First-principles data

BiTl2SbTe4 in C2/m, monoclinic (uniaxial [100] strain of -0.75%) was studied in PBE, where its lattice constant a equals 15.93 Å, its b lattice parameter equals 4.545 Å, its cell parameter along the c axis equals 7.863 Å, its ρ_calc equals 7.391 g/cc, its nearest-neighbor distance averaged over all atoms equals 3.196 Å and its shortest Sb–neighbor distance in the first coordination shell equals 3.111 Å. Within PBE, SnSi4C5 in R3m is found to have a lattice constant a of 3.194 Å, a cell parameter along the c axis of 39.41 Å, a ρ_calc of 4.165 g/cc and a nearest-neighbor distance averaged over all atoms of 1.910 Å. In experiments on unstrained LaAlO3 (perovskite, R-3c), the density is 6.532 g/cm³ (from unit-cell volume). In experiments on unstrained LaAlO3 (pseudocubic, R-3c), a = 3.792 Å (298 K, pseudocubic cell). Within PBEsol, rhombohedral lanthanum aluminate in R-3c, rhombohedral (+2% equibiaxial strain in (0001)) is found to have a lattice constant a of 5.460 Å, a cell parameter along the c axis of 12.93 Å, a ρ_calc of 6.386 g/cc, a nearest-neighbor distance averaged over all atoms of 2.037 Å, a shortest Al–neighbor distance in the first coordination shell of 1.924 Å and a distance from aluminum to the furthest atom in its first coordination sphere of 1.924 Å. In the lab, Nb2N (P-31m) shows a = 5.267, c = 4.988 Å (β). In the lab, Nb2N (hexagonal close-packed, P63/mmc) shows a density of 8.31 g/cm³. β-diniobium nitride was studied in PBEsol, where its lattice constant a equals 5.261 Å, its cell parameter along the c axis equals 4.944 Å, its ρ_calc equals 8.398 g/cc and its nearest-neighbor distance averaged over all atoms equals 2.145 Å. ordered CdS0.25Se0.25Te0.5 in Pm, monoclinic (under an applied pressure of 0.5 GPa) was studied in PBE, where its lattice constant a equals 7.314 Å, its b lattice parameter equals 4.465 Å, its cell parameter along the c axis equals 7.734 Å, its ρ_calc equals 5.363 g/cc, its nearest-neighbor distance averaged over all atoms equals 2.666 Å and its shortest Cd–neighbor distance in the first coordination shell equals 2.562 Å. When unstrained SiC (51R(1), R3m) is measured, a = 3.073 Å. When unstrained SiC (51R, R3m) is measured, the density is 3.218 g/cm³ (300 K). 51R-silicon carbide (uniaxial [0001] strain of +1.5%) was studied in r²SCAN, where its lattice constant a equals 3.075 Å, its cell parameter along the c axis equals 130.3 Å, its ρ_calc equals 3.181 g/cc, its nearest-neighbor distance averaged over all atoms equals 1.888 Å, its shortest C–neighbor distance in the first coordination shell equals 1.888 Å and its distance from carbon to the furthest atom in its first coordination sphere equals 1.916 Å. Within PBE+D3(BJ), Pt2VSe4Te2 in P-3m1, trigonal is found to have a lattice constant a of 3.810 Å, a cell parameter along the c axis of 15.47 Å, a ρ_calc of 8.643 g/cc, a nearest-neighbor distance averaged over all atoms of 2.581 Å, a shortest Te–neighbor distance in the first coordination shell of 2.619 Å and a distance from tellurium to the furthest atom in its first coordination sphere of 2.619 Å. Within PBE+D3(BJ), ordered W0.75Mo0.25S2 in Imm2, orthorhombic (+1.6% equibiaxial strain in (010)) is found to have a lattice constant a of 3.203 Å, a b lattice parameter of 24.10 Å, a cell parameter along the c axis of 5.548 Å, a ρ_calc of 7.010 g/cc, a nearest-neighbor distance averaged over all atoms of 2.415 Å and a shortest S–neighbor distance in the first coordination shell of 2.409 Å. Within rVV10, Pt3S4Se2 in P-3m1, trigonal is found to have a lattice constant a of 3.686 Å, a cell parameter along the c axis of 15.35 Å, a ρ_calc of 8.014 g/cc, a nearest-neighbor distance averaged over all atoms of 2.472 Å, a shortest S–neighbor distance in the first coordination shell of 2.448 Å and a distance from sulfur to the furthest atom in its first coordination sphere of 2.459 Å. Within PBEsol, HgAu3MnBe3 in R3, rhombohedral (-1.5% equibiaxial strain in (0001)) is found to have a lattice constant a of 6.975 Å, a cell parameter along the c axis of 7.879 Å, a ρ_calc of 13.11 g/cc, a nearest-neighbor distance averaged over all atoms of 2.433 Å, a shortest Be–neighbor distance in the first coordination shell of 2.372 Å and a distance from beryllium to the furthest atom in its first coordination sphere of 2.784 Å. Within PBEsol, Ni3PdPt2Fe2 in Pmm2, orthorhombic is found to have a lattice constant a of 3.630 Å, a b lattice parameter of 3.708 Å, a cell parameter along the c axis of 7.435 Å, a ρ_calc of 13.02 g/cc, a nearest-neighbor distance averaged over all atoms of 2.556 Å and a shortest Ni–neighbor distance in the first coordination shell of 2.548 Å. FeAl2F9 in P-3m1 (-1% biaxial strain in the (0001) plane) was studied in PBE, where its lattice constant a equals 5.236 Å, its cell parameter along the c axis equals 6.576 Å, its ρ_calc equals 2.986 g/cc, its nearest-neighbor distance averaged over all atoms equals 1.836 Å, its shortest Fe–neighbor distance in the first coordination shell equals 1.947 Å and its distance from iron to the furthest atom in its first coordination sphere equals 1.947 Å. ordered Mg0.375Cd0.125Zn0.5O in Pm, monoclinic (uniaxial [001] strain of +1%) was studied in PBEsol, where its lattice constant a equals 5.633 Å, its b lattice parameter equals 3.264 Å, its cell parameter along the c axis equals 10.98 Å, its ρ_calc equals 4.809 g/cc, its nearest-neighbor distance averaged over all atoms equals 1.983 Å and its shortest Mg–neighbor distance in the first coordination shell equals 1.961 Å. Experiment gives Zn2Te3O8 (C2/c) a = 12.681, b = 5.2, c = 11.786 Å (single crystal, single-crystal X-ray diffraction, on the paper's own axes). Within PBEsol, Zn2Te3O8 in C2/c, monoclinic (+1% equibiaxial strain in (001)) is found to have a lattice constant a of 12.70 Å, a b lattice parameter of 5.260 Å, a cell parameter along the c axis of 11.60 Å, a ρ_calc of 5.576 g/cc, a nearest-neighbor distance averaged over all atoms of 1.940 Å and a shortest Zn–neighbor distance in the first coordination shell of 2.013 Å. ordered Mg0.5Zn0.5SiN2 in Pc, monoclinic (uniaxial [010] strain of -1.2%) was studied in PBEsol, where its lattice constant a equals 5.028 Å, its b lattice parameter equals 5.201 Å, its cell parameter along the c axis equals 8.123 Å, its ρ_calc equals 4.013 g/cc, its nearest-neighbor distance averaged over all atoms equals 1.822 Å and its shortest N–neighbor distance in the first coordination shell equals 1.741 Å. ordered Mg0.5Zn0.5S0.5Se0.5 in Pmm2, orthorhombic was studied in PBE, where its lattice constant a equals 4.021 Å, its b lattice parameter equals 4.056 Å, its cell parameter along the c axis equals 5.729 Å, its ρ_calc equals 3.567 g/cc, its nearest-neighbor distance averaged over all atoms equals 2.436 Å and its shortest Mg–neighbor distance in the first coordination shell equals 2.466 Å. In experiments on unstrained ScFeGe (hexagonal Fe2P-type, P-62m), a = 6.532 Å (2 K, neutron powder diffraction). ScFeGe in P-62m (-1.6% uniaxial strain along [0001]) was studied in PBE, where its lattice constant a equals 6.514 Å, its cell parameter along the c axis equals 3.902 Å, its ρ_calc equals 6.026 g/cc, its nearest-neighbor distance averaged over all atoms equals 2.577 Å, its shortest Fe–neighbor distance in the first coordination shell equals 2.459 Å and its distance from iron to the furthest atom in its first coordination sphere equals 2.592 Å. Within PBE+U, Pt2NiSr7O12 in R32, rhombohedral is found to have a lattice constant a of 9.785 Å and a cell parameter along the c axis of 11.68 Å. Within r²SCAN, Pt6RhIr in P-6m2, hexagonal (-1.2% equibiaxial strain in (0001)) is found to have a lattice constant a of 5.398 Å, a cell parameter along the c axis of 4.714 Å, a ρ_calc of 20.46 g/cc, a nearest-neighbor distance averaged over all atoms of 2.686 Å, a shortest Rh–neighbor distance in the first coordination shell of 2.699 Å and a distance from rhodium to the furthest atom in its first coordination sphere of 2.822 Å. Measurements on SrSi2 (α-ThSi2 type, I41/amd) find a density of 3.51 g/cm³ (high-pressure high-temperature synthesised form, X-ray diffraction). Measurements on unstrained SrSi2 (I41/amd) find a = 4.429, c = 13.842 Å (diffraction). β-strontium disilicide in I41/amd, tetragonal (-3% equibiaxial strain in (110)) was studied in PBE, where its lattice constant a equals 4.439 Å, its cell parameter along the c axis equals 13.42 Å, its ρ_calc equals 3.616 g/cc, its nearest-neighbor distance averaged over all atoms equals 2.576 Å, its shortest Si–neighbor distance in the first coordination shell equals 2.300 Å and its distance from silicon to the furthest atom in its first coordination sphere equals 2.457 Å. Measurements on HfC (Fm-3m) find a = 4.648 Å (B1) and a density of 12.5 g/cm³. Within PBEsol, B1 hafnium carbide is found to have a lattice constant a of 4.616 Å, a ρ_calc of 12.86 g/cc, a nearest-neighbor distance averaged over all atoms of 2.308 Å, a shortest Hf–neighbor distance in the first coordination shell of 2.308 Å and a distance from hafnium to the furthest atom in its first coordination sphere of 2.308 Å. Within rev-vdW-DF2, ordered Sn0.75Ge0.25O in Cm, monoclinic (under an applied pressure of 1.5 GPa) is found to have a lattice constant a of 4.881 Å, a b lattice parameter of 4.630 Å, a cell parameter along the c axis of 11.52 Å, a ρ_calc of 6.287 g/cc, a nearest-neighbor distance averaged over all atoms of 2.078 Å and a shortest Ge–neighbor distance in the first coordination shell of 1.946 Å. Within rev-vdW-DF2, NiBrI in R3m is found to have a lattice constant a of 3.796 Å, a cell parameter along the c axis of 18.35 Å, a ρ_calc of 5.776 g/cc and a nearest-neighbor distance averaged over all atoms of 2.618 Å. When WN (P-6m2) is measured, a = 2.893, c = 2.826 Å (hexagonal, WC type (Bh), possibly oxygen-containing) and the density is 15940 kg/m³ (hexagonal). Within PBEsol, δ-tungsten mononitride is found to have a lattice constant a of 2.847 Å, a cell parameter along the c axis of 2.878 Å, a ρ_calc of 16.26 g/cc, a nearest-neighbor distance averaged over all atoms of 2.185 Å, a shortest N–neighbor distance in the first coordination shell of 2.185 Å and a distance from nitrogen to the furthest atom in its first coordination sphere of 2.185 Å. Within PBE, ordered Na0.5Li0.5BaAs in P-62m, hexagonal is found to have a lattice constant a of 8.037 Å, a cell parameter along the c axis of 9.483 Å, a ρ_calc of 4.268 g/cc, a nearest-neighbor distance averaged over all atoms of 3.116 Å, a shortest Na–neighbor distance in the first coordination shell of 3.108 Å and a distance from sodium to the furthest atom in its first coordination sphere of 3.790 Å. ordered Ba0.5Sr0.5TiO3 in P4mm, tetragonal (uniaxial [110] strain of +1.6%) was studied in PBEsol, where its lattice constant a equals 3.962 Å, its cell parameter along the c axis equals 7.883 Å, its ρ_calc equals 5.593 g/cc, its nearest-neighbor distance averaged over all atoms equals 2.096 Å, its shortest Sr–neighbor distance in the first coordination shell equals 2.711 Å and its average lateral strain equals -0.446 %. Within PBEsol, K2CuGaBr6 in Fm-3m (at 3 GPa) is found to have a lattice constant a of 10.05 Å, a ρ_calc of 4.520 g/cc, a nearest-neighbor distance averaged over all atoms of 2.715 Å and an average of the 2 shortest interatomic distances from the Br site of 2.513 Å. Within PBEsol, SnGe2Te3 in P-3m1 (+3% uniaxial strain along [11-20]) is found to have a lattice constant a of 4.276 Å, a cell parameter along the c axis of 10.36 Å, a ρ_calc of 6.438 g/cc, a nearest-neighbor distance averaged over all atoms of 2.991 Å, a shortest Ge–neighbor distance in the first coordination shell of 2.965 Å and a distance from germanium to the furthest atom in its first coordination sphere of 2.994 Å. GeSi2 in P-3m1, trigonal was studied in PBEsol, where its lattice constant a equals 3.901 Å, its cell parameter along the c axis equals 9.558 Å, its ρ_calc equals 3.396 g/cc, its nearest-neighbor distance averaged over all atoms equals 2.380 Å, its shortest Ge–neighbor distance in the first coordination shell equals 2.404 Å and its distance from germanium to the furthest atom in its first coordination sphere equals 2.416 Å. Within PBE, V17Y2B3 in R-3m, rhombohedral is found to have a lattice constant a of 9.083 Å and a cell parameter along the c axis of 13.50 Å. ordered In0.125Ga0.625Al0.25N in I-4m2, tetragonal (-0.5% equibiaxial strain in (001)) was studied in PBEsol, where its lattice constant a equals 6.374 Å, its cell parameter along the c axis equals 9.111 Å, its ρ_calc equals 5.648 g/cc, its nearest-neighbor distance averaged over all atoms equals 1.923 Å, its shortest N–neighbor distance in the first coordination shell equals 1.880 Å and its distance from nitrogen to the furthest atom in its first coordination sphere equals 2.086 Å. BiTl3F6 in Fm-3m, cubic (under an applied pressure of 2 GPa) was studied in PBE, where its lattice constant a equals 9.623 Å, its ρ_calc equals 6.979 g/cc, its nearest-neighbor distance averaged over all atoms equals 2.512 Å, its shortest Bi–neighbor distance in the first coordination shell equals 2.249 Å, its distance from bismuth to the furthest atom in its first coordination sphere equals 2.249 Å and its relative volume change equals -5.787 %.